Simulation summary

compound  space group  case  functional  remark  volume [Å³/atom]  experiment
orthorhombic Cs2Zn2SbP  Pmma, No. 51  -  PBEsol  -  31.4  -
monoclinic Sc6TeSe4  C2/m, No. 12  -  HISS  -  21.7  -
tetragonal Pb2Mo2NO5  P4/mmm, No. 123  -  MACE-MPA-0 (machine-learned potential)  -  13.7  -
monoclinic Bi2STe2  P2/m, No. 10  -  rev-vdW-DF2  -  32.0  Bi2STe2 (R-3m): volume = 32.48 Å³/atom (diffraction)
CoPd2NiSi4  Pm  -3% biaxial strain in the (001) plane  MACE-MPA-0 (machine-learned potential)  -  12.9  -
tetragonal calcium titanium oxide Ca3Ti2O7  I4/mmm, No. 139  -  OFR2  -  11.9  -
Au2CuAs  P4/mmm  -  PET-MAD-S 1.6 (machine-learned potential)  -  16.7  -
trigonal HgB2C8N8  P-3m1, No. 164  -  r²SCAN+D3(BJ)  -  16.3  -
TaCoPtAl  F-43m  -  r²SCAN-L  -  14.8  -
UBiTe  P4/nmm  -  rVV10  -  31.4  -
monoclinic Bi4Te4SeS  P2/m, No. 10  -  PET-OMat-S+D3(BJ) (machine-learned potential)  -  31.1  -
trigonal lead magnesium sulfide PbMgS2  P3m1, No. 156  -  r2SCAN  -  28.2  -
FeCo15Ni4  P4/mmm  at 5 GPa  r2SCAN  -  10.5  -
rhombohedral ordered GeS0.25Te0.75  R3m, No. 160  +0.5% (0001) biaxial strain  OFR2  -  25.6  -
tetragonal Nb-Pt compound Nb2Pt  P4/nmm, No. 129  -  r2SCAN  -  17.2  -
tetragonal Ti-Co-Ni compound TiCoNi2  P4/mmm, No. 123  +2% (001) biaxial strain  LAK  doubtful  12.4  -